Calculated properties

formula, space group, system, functional, remark, result, measured
α-ZrSi, Pnma, "(001) surface, 10.6 Å film", WC, -, theoretical band gap 0.00 eV, "bulk ZrSi (B27, Pnma): band gap 0 eV (metallic, no gap)"
niobium chromium nitride NbCrN2, "P3m1, #156", -, SCAN, -, magnetic moment 0.39 μB/atom, -
TiTaNbO6, C2/m, "neutral Ta vacancy (site 2 of 2), 36-atom cell, from the pure elements", GGA-PBE, doubtful: it includes the strain energy of another functional's geometry, formation energy 2.65 eV, -
Ge2HfSiN4O2, "P1, #1", -, GGA-PBEsol, -, density 4.959 g/cm³; mean distance to the nearest neighbour 1.756 Å; lattice constant a 5.175 Å; lattice constant b 5.670 Å; lattice constant c 5.677 Å; mean distance from Si to its 4 nearest neighbours 1.710 Å, -
ZnI2, P42/nmc, "sheet, 2 layers", HSE06@PBE, -, ionization potential 6.58 eV, -
ScBi2SbTe6, "Cm, #8", "neutral Bi antisite on the Te site (BiTe) (site 1 of 6), 30-atom cell", PBE+D3(BJ), -, mean outward shift of the defect site's first shell of neighbours -0.079 Å; largest shift of a host atom 0.088 Å, -
2H-SnS2, -, "2D form, 3 layers", PBEsol+D3(BJ), -, electron effective mass 0.38 m_e, -
titanium antimonide TiSb2, "I4/mcm, #140", "Mo substitutional on Ti (MoTi), 1 in 8", WC, doubtful: it includes the strain energy of another functional's geometry, substitution energy 1.58 eV, -
Ag8S3O, "F-43m, #216", -, r2SCAN+D3(BJ)-ATM, -, formation energy -0.05 eV/atom, -
ZrWN2, P-6, -, r²SCAN, -, density of states within about 0.4 eV of the Fermi level 0.153 states/eV per atom, -
Ge2Sn3, "C2/m, #12", "neutral Sn vacancy (VSn) (next to 4 Sn), 30-atom cell", r²SCAN, -, density of states within about 0.4 eV of the Fermi level 0.231 states/eV per atom, -
Cd4MgZn3Se3Te5, "Pm, #6", -, PET-OMat-S (machine-learned potential), -, bulk modulus 40 GPa, -
Ag5HgSbO6, "P-31c, #163", "neutral Ag vacancy (VAg) (3-fold site), 26-atom cell, from the pure elements", r²SCAN, -, formation energy 1.28 eV, -
chalcopyrite ZnSnSb2, -, "Ge substitutional on Sb (GeSb), 1 in 16", optB88-vdW, doubtful: it includes the strain energy of another functional's geometry, substitution energy 0.40 eV, -
indium scandium zinc oxide InScZnO4, "R3m, #160", "(11-20) surface, 5.1 Å film", MACE-MPA-0 (machine-learned potential), -, surface energy 1.05 J/m2, -
PdSeS, P21/c, "(010) surface, 5.7 Å film", GGA-PBE, -, ionization potential 5.16 eV, -
HfNbMo2Co4Si4, "Pm, #6", -, SevenNet-l3i5 (machine-learned potential), -, transverse speed of sound in a polycrystal 2.997 km/s; elastic Debye temperature 423.4 K, -
rubidium cadmium iodide Rb2CdI4, "I4/mmm, #139", -, GGA-PBEsol, -, electron effective mass 0.46 m_e, -
hafnium zirconium oxide HfZrO4, "P-4m2, #115", "neutral O vacancy (VO) (next to 2 Zr), 24-atom cell", GGA-PBE, -, largest shift of a host atom 0.091 Å, -
Ba2Ti2S5O, "I4/mmm, #139", -, BLYP, -, volume 22.3 Å³/atom, -
scandium aluminum gallium nitride Sc4AlGaN6, "Cmmm, #65", -, GGA-PBEsol, -, theoretical band gap 0.24 eV, -
indium selenide InSe, "R3m, #160", "2D form, 1 layer", r2SCAN+D4, -, electron affinity 4.20 eV, "InSe (layered, R3m): electron affinity 4.45 eV (few layers)"
α-GeSe, "Pnma, #62", "2D form, 4 layers", rev-vdW-DF2, -, mean distance to the nearest neighbour 2.573 Å; height between the outermost atoms 19.18 Å; mean spacing of the layers 5.518 Å, -
MnCo3Pt2Ni2 intermetallic, "C2/m, #12", -, GGA-PBEsol, -, magnetic moment 1.28 μB/atom, -